First-principles data

optB88-vdW run on Pt2SSe3 [P2/m] finished: calculated energy gap = 0.0 eV
PET-MAD-S 1.6 (machine-learned potential) run on cubic AlF3 finished: cell volume per atom = 12 Å³/atom; vs measured: AlF3 (R-3c): volume = 10.92 Å³/atom (diffraction)